First-principles data

Crystal	Symmetry	Case	measured	Theory	Remark	Result
(100)-oriented Ga1 Rh1 Zr4 surface	I422	9.9 Å thin film	-	HSE12	-	calculated VBM–CBM gap 0.00 eV
Ir1 Ta7	Pm-3	neutral Ir vacancy (V_Ir), supercell of 32 atoms	-	DFT (PBEsol)	-	density of states within about 0.4 eV of the Fermi energy 0.969 states/eV per atom
Ir1 Ni3 Sc2	R-3m	-	-	DFT (PBEsol)	-	cell length a 4.817 Å; cell parameter along the c axis 12.49 Å
BaCdSe2O8	P-1	-	-	DFT (r2SCAN)	-	cell length a 5.176 Å; lattice parameter b 5.176 Å; cell parameter along the c axis 8.170 Å; ρ_calc 5.043 g/cc; mean nearest-neighbour distance 1.823 Å; average distance between Se and its 4 nearest neighbours 1.657 Å
orthorhombic germanium monoselenide	-	-	band gap = 1.0 eV (single crystal, optical absorption)	r2SCAN+rVV10	-	calculated max. energy gap near EF 1.016 eV; calculated highest occupied to lowest unoccupied eigenvalue gap 1.016 eV
Nb1 Ta6	R-3	neutral antisite Ta on the Nb sublattice (Ta_Nb), supercell of 35 atoms	-	DFT (PBEsol)	-	density of states within about 0.4 eV of the Fermi energy 1.346 states/eV per atom
As1 Ge1 Y2	-	slab cut parallel to the (010) plane, film thickness ~11 Å, plane indexed on the ordered lattice	-	hybrid DFT (HSE06)	-	WF 3.89 eV
ordered GaP0.5Sb0.5	Pmc2_1	-	-	DFT (LDA)	-	formation enthalpy -0.21 eV per atom
(110)-oriented chalcopyrite silver indium diselenide surface	I-42d	6.4 Å thin film	-	DFT (LDA)	-	EA 4.50 eV
B2 Hf1 Ni2	I4/mmm	neutral antisite Ni on the B sublattice (Ni_B), supercell of 25 atoms	-	DFT (PBEsol)	-	density of states within about 0.4 eV of the Fermi energy 0.577 states/eV per atom
ordered SnS1.5Se0.25Te0.25	P3m1	neutral S vacancy (V_S) (site 5 of 6), supercell of 36 atoms	-	HSE06+D3(BJ)	-	density of states within about 0.4 eV of the Fermi energy 0.114 states/eV per atom
Ba3 Bi1 O9 Rh2	P-3m1	neutral O self-interstitial (O_i), supercell of 30 atoms	-	r2SCAN+rVV10	-	net spin magnetisation per cell 5.903 μB; maximum spin magnetic moment on a single atom 0.810 μB
Na1 P1 Rb2	P6_3/mmc	neutral Na vacancy (V_Na), supercell of 32 atoms	-	r2SCAN+D4	-	calculated max. energy gap near EF 0.503 eV; calculated highest occupied to lowest unoccupied eigenvalue gap 0.000 eV
Ca6HfSe5S3	Fmm2	-	-	DFT (r2SCAN)	-	average distance between Se and its 5 nearest neighbours 2.894 Å
Ca1 La5 S8	I-4	Zr substituting for La (Zr_La) (site 1 of 2), on 1 of 10 sublattice sites	-	mBEEF	doubtful: it includes the strain energy of another functional's geometry	substitutional energy 2.30 eV
(001)-oriented pseudobrookite-type Sc2TiO5 surface	-	15.0 Å thin film	-	hybrid DFT (HSE06)	-	ionization energy 8.29 eV